Simulation summary

| Formula | Symmetry | System | expt. | Theory | Remark | Result |
|---|---|---|---|---|---|---|
| HfNb3WC5 | R3m | - | - | PBE | - | density of states within about 0.2 eV of the Fermi energy 0.306 states/eV per atom |
| Cs2RbBiF6 | Fm-3m | - | volume = 22.96 Å³/atom (diffraction) | PBEsol | - | average volume per atom 23.9 A^3/atom |
| Ag2CoMnO4 | I-4m2, No. 119 | - | - | PBEsol | - | density 7.415 g/cc; mean nearest-neighbor separation 1.963 Å; cell length a 4.364 Å; cell length c 9.258 Å; mean distance between the silver site and the 6 closest atoms 2.401 Å |
| LiSbSe2 | I41/amd, No. 141 | +1.5% biaxial strain parallel to (100) | - | PBEsol | - | average volume per atom 23.0 A^3/atom |
| FeB-type TiSi | Pnma, No. 62 | +3.6% biaxial strain parallel to (001) | - | PET-OMat-S (machine-learned potential) | - | average volume per atom 15.8 A^3/atom |
| Mn2PtGa | Pmmm | - | - | MACE-MPA-0 (machine-learned potential) | - | average volume per atom 14.3 A^3/atom |
| Co2NiAg | I4/mmm, No. 139 | - | - | EAM (force field) | - | G_VRH 41.59 GPa; modulus of elasticity (Hill average) 114.0 GPa; elastic tensor component C11 171.2 GPa; elastic tensor component C12 138.8 GPa; elastic tensor component C13 130.2 GPa; elastic tensor component C33 182.1 GPa |
| CuSbTe2 | P-4m2, No. 115 | - | - | SevenNet-0 (machine-learned potential) | without LO-TO splitting | top zone-centre optical mode 159 cm⁻¹ |
| GaB3N2P2 | P-6m2, No. 187 | - | - | r²SCAN+rVV10 | - | hole eff. mass (directional harmonic avg.) 0.216 m_0 |
| Sc3FeC4 | Immm | - | volume = 11.16 Å³/atom (293 K, diffraction) | LDA | - | average volume per atom 10.5 A^3/atom |
| TiW3 | P2/m, No. 10 | uniaxial [001] strain of -1.5% | - | EAM (force field) | - | average volume per atom 16.2 A^3/atom |
| SnHfSiO6 | P2, No. 3 | under an applied pressure of 1.5 GPa | - | PBEsol | - | calculated VBM–CBM gap 3.53 eV |